formula  symmetry  system  expt.  method  remark  result
D023 Pd3In  -  -0.5% (001) biaxial strain  -  r²SCAN  -  strain normal to the (001) plane 0.748 %
Ti4ReCo  Cmmm  -  -  HISS+SOC  -  density of states within about 0.2 eV of the Fermi level 0.791 states/eV per atom
Co5GaAs  P4/mmm  -  -  rVV10  -  volume 12.5 Å³/atom
TiPdAu6  C2/m  -  -  GGA-PBEsol  -  calculated band gap 0.00 eV
ordered SnS0.5Se0.5Te  C2  C2-ordered, unlike-pair fraction 50%  -  B3PW91  -  calculated band gap 1.47 eV
α-N  Pa-3  at 2 GPa  -  HSE06+D3  doubtful: the pseudopotential, basis or grid may have caused an error  volume 17.0 Å³/atom
C6H7NO3  P21/m  -  -  r²SCAN  -  calculated band gap 3.67 eV
SrCd2As2  P-3m1  +0.8% [0001] uniaxial strain  -  HSE06@PBE  -  calculated band gap 0.77 eV
W2Co2NiRh  C2  -  -  r2SCAN+SOC  -  volume 12.6 Å³/atom
TiSe  P-6m2  -  -  MS1  -  density of states within about 0.2 eV of the Fermi level 0.186 states/eV per atom; mean Fermi velocity 2.415 10⁵ m/s
Ca2RuRhO6  C2/m  -  -  r²SCAN  doubtful: the cells may be in different spin or electronic states, so their differences needn't come from the stated change  energy of formation -2.00 eV/atom
W5Rh  P4/mmm  at the lattice parameters of Cr5Rh  -  GGA-PBEsol  -  elastic constant C33 936.6 GPa; elastic constant C44 336.2 GPa; Poisson's ratio (Hill average) 0.383; longitudinal speed of sound in a polycrystal 6.896 km/s; transverse speed of sound in a polycrystal 2.998 km/s; elastic Debye temperature 443.8 K
TiSiC2  P63mc  -  -  DFT-LDA  without LO-TO splitting  top optical phonon 804 cm-1
Cu2BiScSe4  I-42m  -  -  MS2  -  volume 25.7 Å³/atom
post-aragonite CaCO3  -  P = 4 GPa  CaCO3 (calcite) at ambient pressure: refractive index = 1.658 (at 589 nm, one index of a birefringent crystal)  HSE06+BSE  -  binding energy of the lowest direct exciton 1.760 eV; energy of the lowest bright exciton 5.787 eV; refractive index at 589 nm with excitons 1.854
BaCrFeP2O8  R3  -  -  r²SCAN  -  calculated band gap 0.29 eV
TaW3S5Te3  P3m1  -  -  rev-vdW-DF2  -  energy of formation -0.63 eV/atom
AuF  -  free-standing 2D crystal, at the lattice parameters of TlF  -  DFT-LDA  -  calculated band gap 0.88 eV
NiAs-type PtSn  P63/mmc  +1.5% biaxial strain in the (11-20) plane  unstrained PtSn (P63/mmc): volume = 19.91 Å³/atom (diffraction)  BEEF-vdW  -  volume 21.6 Å³/atom
BaIn2O4  P21/m  -1.6% (100) biaxial strain  unstrained BaIn2O4 (monoclinic, P21/c): band gap = 2.8 eV (powder, diffuse reflectance)  r²SCAN  -  calculated band gap 2.85 eV
AgGaSe2O8  C2/m  -  -  HSE  -  calculated band gap 3.26 eV
RbSrSb  P63/mmc  at the lattice parameters of KSrSb  -  MACE-MPA-0 (machine-learned potential)  -  elastic constant C44 21.56 GPa; Poisson's ratio (Hill average) 0.254; longitudinal speed of sound in a polycrystal 3.386 km/s; transverse speed of sound in a polycrystal 1.944 km/s; elastic Debye temperature 196.4 K
CoAlCl6  C2/c  -  -  optB88-vdW  -  energy relative to the C2 order -0.066 meV/atom
La3Pd2Ge4  C2/m  -0.5% [010] uniaxial strain  -  r²SCAN  -  density of states within about 0.2 eV of the Fermi level 0.503 states/eV per atom; energy relative to the unstrained cell 0.090 meV/atom; uniaxial stress, positive in tension -0.385 GPa
Mn5Ge  R32  -  -  MACE-MPA-0 (machine-learned potential)  not the ground state  bulk modulus 146 GPa
Pb3SrTa2O9  P-3m1  -  -  SevenNet-l3i5 (machine-learned potential)  -  lowest optical phonon at the zone centre (negative if imaginary) -149.4 cm⁻¹
NaLi3ZrSe2S2  Cmm2  -  -  vdW-DF-cx  doubtful  hole mass (harmonic mean over directions) 1.792 m_e
Hf2GeSiO8  P-4m2  +0.5% biaxial strain in the (001) plane  -  GGA-PBEsol  -  calculated band gap 2.77 eV
Ba2SrMoO6  Fm-3m  -  -  DFT-LDA  -  Poisson's ratio (Hill average) 0.342
ordered Si0.3Ge0.7  I-4m2  +2.4% [100] uniaxial strain  -  HSE  -  calculated smallest direct gap 0.684 eV; energy relative to the unstrained cell 5.316 meV/atom; uniaxial stress, positive in tension 3.409 GPa
PuOs2Ge2  I4/mmm  -  -  DFT-LDA  -  net moment 1.00 μB/atom
zincblende MgTe  -  -1.5% [111] uniaxial strain  -  HSE06+BSE  -  median energy of the optical transitions 4.431 eV